Simulation summary

AlAu4U (F-43m) by HISS → cell volume per atom 20.0 Å3/atom
beta′-RuTa by r²SCAN+SOC → theoretical Eg 0.00 eV
NiCu6Zn (P4/mmm) by r2SCAN → cell volume per atom 11.5 Å3/atom
molybdenum hexafluoride (Im-3m), P = 6 GPa by vdW-DF → theoretical minimum direct band gap 4.009 eV
Pt5Ni3 (R-3m) by SevenNet-0 (machine-learned potential) → cell volume per atom 14.0 Å3/atom
Zn3Mn2Hf (P4/mmm), keeping the HfTi2Zn3 lattice by HSE06 (remark: doubtful: the k-mesh, or the interpolation on it, may be too coarse) → Hill-averaged shear modulus GH 41.36 GPa, polycrystalline Young's modulus (Hill) 108.1 GPa, single-crystal elastic constant C11 113.2 GPa, single-crystal elastic constant C12 98.40 GPa
rock salt zinc telluride by AM05 → cell volume per atom 22.9 Å3/atom; vs observed: ZnTe (F-43m): volume 28.22 Å³/atom (diffraction)
Na2SiSe3 (Cmc21) by r2SCAN → cell volume per atom 27.6 Å3/atom